Task: estimate the PBE+D3(BJ) result for arsenic trisulfide (space group R$\bar{3}$m, #166) (remark: without LO-TO splitting).
Answer: ω$_{max}$(Γ) 342 1/cm

Q: What does SevenNet-0 (machine-learned potential) give for ordered Hf$_{0.5}$Zr$_{0.5}$N (space group P4/mmm, #123) (remark: without LO-TO splitting)?
A: The ω$_{max}$(Γ) is 370 1/cm.

Q: What does PBE give for ordered Ga$_{0.5}$In$_{0.5}$P$_{0.5}$Sb$_{0.5}$ (space group R3m, #160) (remark: without LO-TO splitting)?
A: The ω$_{max}$(Γ) is 320 1/cm.

Task: estimate the PBE result for rutile MgF2 (space group P42/mnm) (+1.6% biaxial strain in the (001) plane) (remark: without LO-TO splitting).
Answer: ω$_{max}$(Γ) 474 1/cm
As measured, unstrained MgF2 (P42/mnm) has a highest zone-centre phonon of 515 cm⁻¹ (polarized Raman scattering at room temperature).

Q: What does PBEsol give for a sheet of SnSe (+2% biaxial strain in its plane) (remark: without LO-TO splitting)?
A: The ω$_{max}$(Γ) is 204 1/cm.

Task: estimate the PBE result for Si$_{2}$CO$_{6}$ (space group C2, #5) (remark: without LO-TO splitting).
Answer: ω$_{max}$(Γ) 1150 1/cm

Task: estimate the PET-OMat-S (machine-learned potential) result for VMoH (space group Cm, #8) (remark: without LO-TO splitting).
Answer: ω$_{max}$(Γ) 1439 1/cm

Q: What does SevenNet-l3i5 (machine-learned potential) give for CuBiBr$_{4}$ (space group Cmmm, #65) (remark: doubtful: it relaxed to a cell whose proportions differ from the given one's by over 8%; without LO-TO splitting)?
A: The ω$_{max}$(Γ) is 172 1/cm.

Task: estimate the PET-OMat-S (machine-learned potential) result for FePt (space group Pm-3m) (remark: not the ground state; without LO-TO splitting).
Answer: ω$_{max}$(Γ) 175 1/cm

Q: What does rigid-ion Morse (force field) give for MgCoO$_{2}$ (space group Ama2, #40) (remark: without LO-TO splitting)?
A: The ω$_{max}$(Γ) is 671 1/cm.

Q: What does PET-OMat-S (machine-learned potential) give for ordered Nb$_{3}$Al$_{0.5}$In$_{0.5}$ (space group Pm$\bar{3}$, #200) (remark: without LO-TO splitting)?
A: The ω$_{max}$(Γ) is 267 1/cm.

Q: What does SevenNet-l3i5 (machine-learned potential) give for HfCo$_{5}$NiGe$_{6}$ (space group Cmm2, #35) (remark: without LO-TO splitting)?
A: The ω$_{max}$(Γ) is 325 1/cm.